DFT results

PBE predicts that trigonal indium gallium aluminum nitride (InGaAl₂N₄) (P3m1) (ε_[0001] = +3%, uniaxial) has an energy difference ΔE with respect to the unstrained lattice of 10.33 meV/atom and a uniaxial stress (+ tensile, − compressive) of 9.200 GPa. HSE06@PBE gives CaCN2 (R-3m) a computed bandgap energy of 4.74 eV. PBE predicts that Hf2CuAl (P3m1) has a basal-plane resistivity scaling figure of merit (ρ_0λ) of 13.38 10⁻¹⁶ Ω m² and a ρλ product along [001] of 26.20 10⁻¹⁶ Ω m². PBE gives monoclinic niobium chromium nitride (Nb₃Cr₂N₅) (C2/m) ((100) biaxial strain, ε = +3.6%) a maximum distance from N to its first-shell neighbors of 2.269 Å and a lattice strain perpendicular to the (100) planes of -2.708 %. PET-OMat-S (machine-learned potential) predicts that CrNbVN3 (P-6) has an average volume per atom of 10.1 A^3/atom. LDA gives ZrTiN2 (P-6m2) (-1.5% biaxial strain in the (0001) plane) (remark: without LO-TO splitting) a top zone-centre optical mode of 706 cm-1. HSE06 predicts that a free-standing 2D crystal of ScBiSb₂Te₆ (biaxial strain ε_∥ = +1.5%) has a computed bandgap energy of 1.17 eV. SevenNet-l3i5 (machine-learned potential) predicts that orthorhombic InAlPSb (Pmm2) (in the InGaPSb lattice) has a lowest zone-centre optic mode frequency (negative when imaginary) of 77.02 cm-1. r²SCAN predicts that orthorhombic zinc tin oxide (ZnSnO₃) (Pnma) has an average volume per atom of 11.1 A^3/atom. PBEsol gives tetragonal PbCdGeS₄ (I4̄) a formation energy of -0.42 eV atom⁻¹. r²SCAN gives δ1-MoN a density of states within about 0.2 eV of the Fermi energy of 0.537 states/eV per atom and an average Fermi velocity of 6.391 10⁵ m/s. rSCAN gives trigonal cobalt platinum silicide (CoPt₂Si₆) (P3̄m1) a density of states within about 0.2 eV of the Fermi energy of 0.166 states/eV per atom. PBE predicts that tetragonal barium strontium zirconium oxide (BaSrZr₂O₆) (I4̄2m) has a m_e* of 0.72 m_0. vdW-DF-cx gives trigonal magnesium zinc oxide (MgZn₂O₃) (P3m1) ((0001) biaxial strain, ε = +1.5%) a lowest zone-centre optic mode frequency (negative when imaginary) of 80.12 cm-1. PBE+D3(BJ) gives monoclinic Ti₄S₇Te (Pm) a minimum distance from Ti to its nearest neighbors of 2.339 Å and a maximum distance from Ti to its first-shell neighbors of 2.487 Å. HSE06@PBE predicts that trigonal Mg₂Zn₂S₃Se (P3m1) (in the Cd₂Zn₂S₃Se lattice) has a computed bandgap energy of 2.79 eV. r²SCAN predicts that CaY6Ag (P-6m2) has an average volume per atom of 31.2 A^3/atom. PBE gives V13Ni3 (P4/mmm) a density of states within about 0.4 eV of the Fermi energy of 1.218 states/eV per atom. LDA gives a free-standing 2D crystal of ScSbSe₂Te (biaxial strain ε_∥ = +0.5%) (remark: without LO-TO splitting) a top zone-centre optical mode of 257 cm-1. PET-OMat-S (machine-learned potential) predicts that TiMo4 (R-3m) (at 2 GPa) has an average volume per atom of 16.1 A^3/atom. vdW-DF-C09 gives rhombohedral BiInSe₂Te (R3m) an average volume per atom of 28.9 A^3/atom. PBEsol predicts that trigonal praseodymium oxide (Pr₂O₃) (P3̄m1) (ε_[0001] = +0.5%, uniaxial) has a density of states within about 0.2 eV of the Fermi energy of 2.260 states/eV per atom, a degree of spin polarisation around E_F of 100 %, a maximum atom-resolved spin moment of 1.857 μ_B, an energy difference ΔE with respect to the unstrained lattice of 0.114 meV/atom and a uniaxial stress (+ tensile, − compressive) of 0.536 GPa. PW91 gives rock-salt ScS (Fm3̄m) a formation energy of -2.03 eV atom⁻¹. In the lab, it shows a formation enthalpy of -413 kJ/mol (NaCl type, 298 K). PBE predicts that cubic CsPbBr₃ (Pm3̄m) has a unit cell dimension a of 6.007 Å, a D_calc of 4.441 g/cm³, a mean distance to the closest neighbouring atom of 3.253 Å, a minimum distance from Br to its nearest neighbors of 3.004 Å and a maximum distance from Br to its first-shell neighbors of 3.004 Å. Experimentally, it has a = 5.874 Å (perovskite, high-temperature form). Experimentally, CsPbBr3 (orthorhombic, Pnma) has a density of 4.87 g/cm³ (300 K). PET-OMat-S (machine-learned potential) gives rhombohedral Ru-Ir-Co compound Ru₂Ir₂Co (R3m) (+4.5% axial strain along [0001] at fixed cross-section) an energy difference ΔE with respect to the unstrained lattice of 41.39 meV/atom and a uniaxial stress (+ tensile, − compressive) of 20.18 GPa. PBE predicts that orthorhombic hafnium molybdenum oxide (HfMo₃O₈) (Immm) has a formation energy of -2.16 eV atom⁻¹. MACE-MPA-0 (machine-learned potential) gives trigonal copper gallium aluminum oxide (Cu₂GaAlO₄) (P3̄m1) a shear modulus (VRH average) of 64.23 GPa, a modulus of elasticity (Hill average) of 168.8 GPa, an elastic stiffness constant C11 of 232.9 GPa, an elastic stiffness constant C12 of 79.46 GPa, an elastic stiffness constant C13 of 86.83 GPa and an elastic stiffness constant C33 of 445.0 GPa. PET-MAD-S 1.6 (machine-learned potential) gives monoclinic indium gallium aluminum phosphide (InGaAlP₃) (Cm) (ε_[010] = -1%, uniaxial) an average volume per atom of 21.9 A^3/atom. r²SCAN predicts that tetragonal GeSiO₄ (I4̄) ((110) biaxial strain, ε = +2.4%) (remark: doubtful) has a hole effective mass m_h* harmonically averaged over directions of 4.947 m_0. PBEsol0 gives orthorhombic Ge₂SSe (Pmm2) a computed bandgap energy of 0.98 eV. Experimentally, Ge2SSe (alloy, Pnma) has a band gap of 1.28 eV (optical absorption). r²SCAN predicts that YGaO3 (C2/m) (remark: doubtful) has a hole effective mass m_h* harmonically averaged over directions of 2.013 m_0. PBE predicts that MgZnO2 (Cm) (Cm order with 44% unlike pairs) has a configurational energy relative to the ordered Cm structure containing 56% unlike pairs of 1.937 meV/atom.